Calculated properties

rhombohedral Ga5N2AsSb2 (space group R3m, rhombohedral) by DFT (PBEsol) (remark: without LO-TO splitting) => highest zone-center phonon frequency 609 cm⁻¹
cubic Hf2IrCu (space group Fm-3m, cubic) by PET-OMat-S (machine-learned potential) (remark: without LO-TO splitting) => highest zone-center phonon frequency 136 cm⁻¹
rhombohedral C5N4 (space group R3c, rhombohedral), at 1 GPa by HSE06+D3 (remark: without LO-TO splitting) => highest zone-center phonon frequency 2455 cm⁻¹
AgTlTe (space group Pnma) by DFT (PBEsol) (remark: without LO-TO splitting) => highest zone-center phonon frequency 141 cm⁻¹
fluorite titanium(IV) oxide (space group Fm-3m, cubic) by LDA+U (remark: without LO-TO splitting) => highest zone-center phonon frequency 595 cm⁻¹ [measured: TiO2 (rutile, P42/mnm): highest zone-centre phonon 24.78 THz (B2g mode, Raman scattering)]
A15 elemental iron, +2.4% biaxial strain in the (001) plane, other dimensions held by r2SCAN meta-GGA (remark: without LO-TO splitting) => highest zone-center phonon frequency 378 cm⁻¹
rhombohedral ZrPtSi2 (space group R-3m, rhombohedral) by PET-OMat-S (machine-learned potential) (remark: without LO-TO splitting) => highest zone-center phonon frequency 333 cm⁻¹
hexagonal WVS2Se2 (space group P-6m2, hexagonal) by HSE06+D3(BJ) (remark: without LO-TO splitting) => highest zone-center phonon frequency 456 cm⁻¹
CMn2 (space group P-3m1), on the lattice of CV2 by r2SCAN meta-GGA (remark: without LO-TO splitting) => highest zone-center phonon frequency 568 cm⁻¹
TlScF6 (space group R-3), +1.2% uniaxial strain along [0001] by r2SCAN meta-GGA (remark: without LO-TO splitting) => highest zone-center phonon frequency 578 cm⁻¹
trigonal MgPt3Ag2 (space group P-3m1, trigonal) by HSE06 hybrid DFT (remark: without LO-TO splitting) => highest zone-center phonon frequency 260 cm⁻¹
cubic ScMnCuPt (space group F-43m, cubic) by MACE-MPA-0 (machine-learned potential) (remark: without LO-TO splitting) => highest zone-center phonon frequency 226 cm⁻¹
zircon-type scandium orthovanadate (space group I41/amd, tetragonal), at 6 GPa by HISS (remark: without LO-TO splitting) => highest zone-center phonon frequency 1026 cm⁻¹ [measured: ScVO4 (I41/amd) at ambient pressure: highest zone-centre phonon 914.2 cm⁻¹ (powder, Raman)]
Gd3ScO (space group Pm-3m), at 6 GPa by SevenNet-0 (machine-learned potential) (remark: not the ground state; without LO-TO splitting) => highest zone-center phonon frequency 185 cm⁻¹
tetragonal HfTiNbGe (space group P4mm, tetragonal), on the lattice of HfTiNbSn by MACE-MPA-0 (machine-learned potential) (remark: without LO-TO splitting) => highest zone-center phonon frequency 204 cm⁻¹
orthorhombic Mg3Y6Cu2Ni (space group Cmmm, orthorhombic), +0.5% biaxial strain in the (010) plane by DFT (PBEsol) (remark: without LO-TO splitting) => highest zone-center phonon frequency 219 cm⁻¹
hexagonal ZrPtGa (space group P63/mmc, hexagonal) by HSE06 hybrid DFT (remark: without LO-TO splitting) => highest zone-center phonon frequency 252 cm⁻¹
cinnabar-type HgSe (space group P3221) by r2SCAN meta-GGA (remark: without LO-TO splitting) => highest zone-center phonon frequency 226 cm⁻¹ [measured: HgSe (F-43m): highest zone-centre phonon 132 cm⁻¹ (far-infrared reflectivity)]
tetragonal Cs2Rb2OAt2 (space group I4/mmm, tetragonal) by r²SCAN+D3(BJ) (remark: without LO-TO splitting) => highest zone-center phonon frequency 246 cm⁻¹
cubic BaSrZnMoO6 (space group F-43m, cubic) by DFT-LDA (remark: without LO-TO splitting) => highest zone-center phonon frequency 831 cm⁻¹
monoclinic V2Fe (space group C2/c, monoclinic), on the lattice of Mn2Fe by DFT (PBEsol) (remark: without LO-TO splitting) => highest zone-center phonon frequency 398 cm⁻¹
Ag3ZnAl6 (space group P-3m1) by DFT (PBEsol) (remark: without LO-TO splitting) => highest zone-center phonon frequency 351 cm⁻¹
rhombohedral Fr4ZnAs2 (space group R-3m, rhombohedral) by HISS+SOC (remark: without LO-TO splitting) => highest zone-center phonon frequency 325 cm⁻¹
rhombohedral GeSc2Te4 (space group R3m, rhombohedral) by r²SCAN+rVV10 (remark: without LO-TO splitting) => highest zone-center phonon frequency 251 cm⁻¹